Simulation summary

At the MPB, on r2SCAN with the gap of G0W0@r2SCAN level, SnCdRb₂Te₄ (I4̄2m) (gap: G0W0) shows a minimum wavelength for anomalous GVD in a waveguide of 850 nm.

According to HSE06 hybrid DFT, Zn₂HgMg₂Se₅ (I4̄m2) has a computed lowest direct bandgap of 1.92 eV and a computed electronic band gap Eg with SOC included of 1.81 eV.

According to r2SCAN meta-GGA, Nb₂ScRb₃O₈ (P3̄m1) has a lowest optic-mode frequency ω_opt,min of 36 cm⁻¹ and a negative-permittivity bandwidth in the 770–1250 cm⁻¹ range of 47.5 cm⁻¹.

At the DFT (PBEsol) level, Zr5Sb3S (P63/mcm) shows a volume per atom of 20.3 Å³ per atom.

At the r2SCAN+U level, CoCu₂O₄ (C2/m) shows a modulus of rigidity (G) of 73 GPa and a tensile modulus of 188 GPa.

At the BSE on r2SCAN level, thulium(III) sulfide (Tm₂S₃) (Pnma) shows a S K-edge linear dichroism of 0.04 Mb and an energy of the first S K-edge peak below the conduction band minimum (BSE) of -3.5 eV.

At the HSE06 hybrid DFT level, PtPb₂O₆ (P4₂/mnm) shows a computed VBM–CBM gap of 0.85 eV.

According to r2SCAN+rVV10, Sn₃Te₄ (R3̄m) has a compression modulus of 32 GPa.

At the r2SCAN meta-GGA level, Ti3ZnN (Cmcm) shows a ρ(300 K) for 8 nm × 8 nm wire (r2SCAN, SOC-corrected where applicable) of 28.9 μΩ cm, an electron transport relaxation time τtr at 300 K (Drude model, r2SCAN, incl. any SOC correction) of 10.5 fs, a phonon-limited resistivity at 77 K from the Ziman formula (r2SCAN, including any spin-orbit correction) of 4.48 μΩ cm, a r²SCAN intraband plasma frequency with spin-orbit coupling correction, if any of 3.25 eV, a temperature coefficient of the phonon-limited resistivity at 300 K of 0.401 % per K and a ratio of worst-direction to best-direction resistivity in r2SCAN, after any SOC correction of 6.02.

At the r2SCAN meta-GGA level, BaHfP₂O₈ (C2/m) shows a ΔHf of -3.10 eV/atom.

According to r2SCAN+rVV10, CuSe₃Br (Pmna) has a net magnetization of 0.00 Bohr magnetons per atom.

Experiment gives ScBO3 (R-3c) a thermal conductivity of 23 W/(m K) (along c, 300 K, absolute steady-state longitudinal heat flow). According to Boltzmann equation in r2SCAN, calcite-type scandium borate has a max/min LTC anisotropy at 300 K (DFT-r2SCAN + BTE) of 1.07, a lowest directional κL at 300 K (r2SCAN, phonon BTE) of 17.16 W m⁻¹ K⁻¹, a mode-averaged phonon linewidth normalized by frequency at 300 K with the r2SCAN meta-GGA of 1.1 % and a lattice thermal conductivity (κxx + κyy + κzz)/3 at 300 K (r2SCAN, BTE) of 17.94 W m⁻¹ K⁻¹.

At the r2SCAN meta-GGA level, the (110) surface of Tl3NbSe4 (I-43m) shows a VBM depth below vacuum of 5.39 eV.

According to r2SCAN+rVV10, LaRhGa4 (Cmcm) has a net magnetization of 0.00 Bohr magnetons per atom.

At the r2SCAN meta-GGA level, Ca2PrRh (Cmcm) shows an average interband ε2 from 800 to 2500 nm of 34.2, a mean absorption cross section per unit volume of a small sphere in water at wavelengths from 700 to 1350 nm of 6.4 μm² per μm³ and a mean absorption cross section per unit volume of a small sphere in water at wavelengths from 400 to 700 nm of 21.7 μm² per μm³.

At the r2SCAN meta-GGA level, the (1 0 5) Sc₅SbS₄ surface (Immm) shows a workfunction of 3.11 eV.